DFT results

Hf3CrC2N2 (space group P4mm) by DFT (PBE) -> density of states within about 0.2 eV of the Fermi level 0.236 states/eV per atom, spin polarisation near the Fermi level 19.59 %, largest spin moment on one atom 2.699 μB
orthorhombic SnPbCs₂ICl₅ (space group No. 47) by DFT-LDA (remark: doubtful: it includes the strain energy of another functional's geometry) -> energy of formation -1.50 eV/atom
cubic Ba₂ZrTiO₆ (barium zirconium titanium oxide) (space group No. 225) by DFT (r2SCAN) -> energy of formation -3.56 eV/atom
trigonal hafnium carbide (HfC) (space group No. 156) by DFT (PBE) -> energy of formation 0.01 eV/atom; vs experiment: HfC (Fm-3m): formation enthalpy = -208 kJ/mol, or -1.078 eV/atom (298 K)
SrZrO3 (space group Pnma), -1.5% uniaxial strain along [010] by rev-vdW-DF2 (remark: doubtful) -> hole mass (harmonic mean over directions) 3.464 m_e
KLiH2S2 (space group P-4m2), at 4 GPa by GW (G0W0 from LDA) -> theoretical band gap 4.87 eV
monoclinic Co₃Cu₂ intermetallic (space group No. 12), +1.6% biaxial strain in the (100) plane, other dimensions held by DFT (PBEsol) -> net moment 0.99 μB/atom
orthorhombic ordered NiGe₀.₅Si₀.₅ (space group No. 25), +2% biaxial strain in the (001) plane by PET-OMat-S (machine-learned potential) -> volume 12.8 Å³/atom
cubic strontium titanate (space group No. 221), +0.8% biaxial strain in the (110) plane by GW (G0W0 from PBE) -> theoretical band gap 3.23 eV; vs experiment: unstrained SrTiO3 (Pm-3m): band gap = 3.2 eV (powder, photoelectrochemical photocurrent spectrum)
rhombohedral gallium oxide (Ga₂O₃) (space group No. 148), +2.4% uniaxial strain along [0001], other dimensions held by PBE0@PBE -> theoretical smallest direct gap 5.161 eV; vs experiment: unstrained Ga2O3 (β, C2/m): smallest direct gap = 4.9 eV (ARPES)
Sc3InAl2N6 (space group Cm), -0.75% biaxial strain in the (001) plane by DFT (PBEsol) (remark: without LO-TO splitting) -> top optical phonon 711 cm-1
zincblende Si₀.₅Ge₀.₅, +2% uniaxial strain along [111] by DFT-LDA -> volume 20.9 Å³/atom